| Formula | Symmetry | System | measured | Functional | Remark | Result |
|---|---|---|---|---|---|---|
| YIn₃Sc₂P₆ | P3m1, #156 | - | - | PBEsol | - | electronic density of states near the Fermi level (within about 0.4 eV) 0.239 states/eV per atom |
| ordered TiIn₀.₅Ga₀.₅ | P4/mmm, #123 | - | - | vdW-DF2 | - | bulk modulus B_0 87 GPa |
| RbBaHgBi | F-43m | - | - | PET-MAD-S 1.6 (machine-learned potential) | - | enthalpy of formation -0.73 eV/atom |
| Cs₆H₄ClF | C2/m, #12 | - | - | PBEsol | - | bulk modulus B_0 12 GPa |
| SnNb₂ | P6₃/mmc, #194 | - | - | RPA@r2SCAN | doubtful: it includes the strain energy of another functional's geometry | enthalpy of formation -0.11 eV/atom |
| Zn₂RuTi₃ | P4/mmm, #123 | under uniaxial strain of +2% in the [001] direction | - | PBEsol | - | V/N 14.7 Å3/atom |
| PtPdS₄ | Pca2₁, #29 | - | - | r2SCAN-L | - | electronic density of states near the Fermi level (within about 0.4 eV) 0.666 states/eV per atom |
| AgRhP₂O₈ | C2/m, #12 | biaxially strained by +2% in the (001) plane | - | HSE06 | - | largest atomic spin magnetic moment 0.643 μB |
| Cs2LiVI6 | P-3m1 | +3% uniaxial strain along [0001] | - | PBEsol | - | V/N 38.5 Å3/atom |
| Zn₂Co₂Ce₃ | C2/m, #12 | under 3 GPa pressure | - | r2SCAN | - | d_max from Ce to its first coordination shell 3.032 Å; (V − V_0)/V_0 -5.161 % |
| B1 BeO | - | - | - | revTPSS | - | effective mass of electrons 0.57 mₑ |
| La4Ti3O12 | R-3 | -0.8% biaxial strain in the (0001) plane | unstrained La4Ti3O12 (R-3): volume 12.33 Å³/atom (diffraction) | r2SCAN | - | V/N 12.2 Å3/atom |
| In₂F₃ | C2/m, #12 | biaxially strained by +1.5% in the (001) plane | - | MGGAC | - | theoretical E_gap 1.59 eV |
| Ag₂LuNaCl₆ | R3, #146 | under 6 GPa pressure | - | PBEsol | doubtful | directionally averaged hole effective mass (harmonic mean) 1.369 mₑ; polycrystalline transverse sound velocity 0.749 km s⁻¹; Debye temperature from elastic wave velocities 92.09 K |
| AgCu2PO4 | I-42m | - | - | LDA+U | doubtful: the gap is so narrow that the bands may be crossed or inverted | theoretical E_gap 0.11 eV |
| KNi3F10 | I-42m | - | - | PBE+U | - | V/N 10.6 Å3/atom |
| CoWTaTi | F4̄3m, #216 | - | - | MACE-MPA-0 (machine-learned potential) | without LO-TO splitting | maximum zone-center phonon frequency (no LO-TO splitting) 214 cm^-1 |
| Ni3Pt4Cu | P4/mmm | - | - | r2SCAN | - | electronic density of states near the Fermi level (within about 0.2 eV) 0.865 states/eV per atom; spin polarisation in the vicinity of the Fermi level -58.19 %; largest atomic spin magnetic moment 1.014 μB |
| Ba2ZnBi2 | Cmc21 | - | - | PBEsol | - | enthalpy of formation -0.73 eV/atom |
| Sn3CdS4 | Pm-3m | -2.4% biaxial strain in the (001) plane, other dimensions held | - | PBEsol | - | electronic density of states near the Fermi level (within about 0.2 eV) 0.162 states/eV per atom; strain-induced change in total energy 16.53 meV atom⁻¹; mean in-plane stress σ_∥ (positive = tensile) -4.678 GPa |
| YMgNaI₆ | P312, #149 | fixed NaMgBiI₆ cell | - | AM05 | - | directionally averaged hole effective mass (harmonic mean) 0.954 mₑ |
| PtCoMg₄Ba₂ | Pm, #6 | - | - | PBEsol | - | enthalpy of formation -0.20 eV/atom |
| Rh₆NdGe₄ | P6̄m2, #187 | - | - | AM05 | - | V/N 15.3 Å3/atom |
| Sn4SbAs2 | P1 | - | - | HSE06 | doubtful: it includes the strain energy of another functional's geometry | enthalpy of formation 0.04 eV/atom |